Calculated properties

| Formula | Symmetry | System | measured | Theory | Remark | Result |
|---|---|---|---|---|---|---|
| Ca2Cl3 | P63mc | - | - | r2SCAN+rVV10 | - | calculated band-gap energy 1.15 eV |
| Li2LuYO4 | P-1 | - | - | DFT-HSE06 | - | cell volume per atom 10.7 Å^3/atom |
| Cs$_2$InO$_3$Rb | C2/m, #12 | - | - | r2SCAN+rVV10 | - | ρ 5.19 g/cc; energy relative to the most stable decomposition products 2 meV/atom; cohesive energy (E$_{coh}$) 3.53 eV per atom |
| Co$_3$Ni$_2$Y | P6/mmm, #191 | double counting: fixed, kelvin: 600 | - | PBEsol+DMFT at 600 K with a fixed double counting | - | relative DMFT spectral weight of the magnetic ions at the poorer gap edge (taken as 0 for no gap or a gap set by a wide band) 0.0 % |
| AgAlSiTe$_4$ | I$\bar{4}$, #82 | - | - | DFT-HSE06 | - | calculated E$_g$^dir 1.22 eV |
| Pt$_5$Sn$_5$Th$_3$Zr$_2$ | C2, #5 | - | - | DFT-r2SCAN | - | formation enthalpy -1.13 eV per atom |
| BeC$_2$Li$_2$O$_6$ | P1, #1 | - | - | DFT-HSE06 | - | calculated band-gap energy 6.58 eV |
| CaLa$_2$MnO$_6$ | P2$_1$/c, #14 | - | - | DFT-PBE | - | maximum local magnetic moment 2.43 Bohr magnetons; net magnetization 0.00 T; lowest energy among non-FM spin configurations, referenced to FM -3 meV per magnetic atom |
| F$_3$HgTl | Pnma, #62 | spin-paired calculation | - | r2SCAN+rVV10 | - | ρ 8.76 g/cc; cohesive energy (E$_{coh}$) 2.90 eV per atom |
| AuCNaO$_3$ | P6$_3$/mcm, #193 | - | - | DFT-r2SCAN | - | formation enthalpy -1.26 eV per atom |
| CuHTi | P4/nmm, #129 | - | - | DFT-r2SCAN | - | ρ 6.11 g/cc; cohesive energy (E$_{coh}$) 3.93 eV per atom; electronic DOS g(E$_F$) 0.41 per eV per atom |
| Cl$_6$Cs$_4$Sn | R$\bar{3}$c, #167 | - | - | G0W0@r2SCAN | - | offset of the lowest direct bandgap above the fundamental bandgap in one-shot GW before excitonic corrections 0.03 eV |
| BIrLa | P2$_1$3, #198 | - | - | DFT-PBE | - | formation enthalpy -0.54 eV per atom |
| copper diselenite (CuSe$_2$O$_5$) | C2/c, #15 | - | - | DFT-r2SCAN | - | ρ 3.98 g/cc; energy relative to the most stable decomposition products 24 meV/atom; cohesive energy (E$_{coh}$) 3.64 eV per atom |
| Al$_5$Mn$_8$Ta$_3$ | P4/mmm, #123 | - | - | DFT-r2SCAN | - | total magnetic moment per atom 1.31 μ_B/atom |
| LaPt2In | P63/mmc | - | - | DFT-r2SCAN | - | cell volume per atom 22.0 Å^3/atom |
| Ag$_3$KS$_3$Tl$_2$ | R$\bar{3}$c, #167 | gap: HSE06, wavelength: 2000, thickness: 500 | - | r2SCAN+rVV10 with independent particles and HSE06's gap, where absorption reaches 1 per μm | - | threshold energy hν for an absorption coefficient of 1 per micron 1.43 eV |
| gamma-titanium aluminide | P4/mmm, #123 | - | - | DFT-r2SCAN | the magnetic order is undecided | total magnetic moment per atom 0.00 μ_B/atom |
| Ruddlesden–Popper Li$_2$O$_7$SrTa$_2$ | I4/mmm, #139 | - | - | r2SCAN+rVV10 | - | bulk modulus B$_0$ 121 GPa |
| FeSiO3 | C2/c | - | - | r2SCAN+U | - | calculated E$_g$^dir 2.73 eV |
| Li2Cu2O3 | P4/mmm | - | - | DFT-r2SCAN | - | formation enthalpy -1.19 eV per atom |
| GdFeO3-type cesium europium bromide | - | - | volume 40.32 Å³/atom (299 K, diffraction) | DFT-r2SCAN | - | cell volume per atom 40.4 Å^3/atom |
| CsF$_4$Fe | P$\bar{6}$2m, #189 | - | - | r2SCAN+U | - | formation enthalpy -2.84 eV per atom |
| AlBe$_2$F$_7$ | P$\bar{4}$m2, #115 | - | - | DFT-r2SCAN | - | total magnetic moment per atom 0.00 μ_B/atom |
| Ca2CuO2Br2 | I4/mmm | - | - | r2SCAN+rVV10 | - | formation enthalpy -2.20 eV per atom |
| Cs2ScGaS4 | C2 | - | - | G0W0 with the Bethe-Salpeter equation (from r2SCAN) | - | calculated optical bandgap at the G0W0/BSE level 4.01 eV; G0W0-BSE energy of the first direct exciton 4.01 eV; calculated E$_b$ of the optical-gap exciton 1.01 eV |
| GeNbSc | P4/nmm, #129 | - | - | DFT-r2SCAN | the magnetic order is undecided | maximum local magnetic moment 0.26 Bohr magnetons; net magnetization 0.12 T; Fermi-level spin polarization magnitude 25 %; lowest energy among non-FM spin configurations, referenced to FM 1 meV per magnetic atom |
| manganese sesquioxide (Mn$_2$O$_3$) | C2/c, #15 | double counting: following, kelvin: 600 | - | PBEsol+DMFT at 600 K | - | proportion of states on the magnetic ions at that gap's poorer edge 66 % |
| HfIr$_3$ | P6$_3$/mmc, #194 | - | - | the learned potential PET-MAD, at its own relaxed structure and not DFT's | - | V (MLIP-relaxed) 15.38 Å^3/atom; formation energy (MLIP relaxation, no DFT) -0.831 eV per atom; MLIP hull distance at the MLIP-optimized geometry 14 meV/atom |
| CaO$_5$SiSn | P$\bar{1}$, #2 | - | - | DFT-r2SCAN | - | bulk modulus B$_0$ 124 GPa |
| Cl$_2$HoO$_2$Sc | P2$_1$/m, #11 | - | - | r2SCAN+rVV10 | - | formation enthalpy -3.42 eV per atom |
| BiOF | P4/nmm | - | band gap 3.4 eV | DFT-PBE | - | calculated E$_g$^dir 2.35 eV |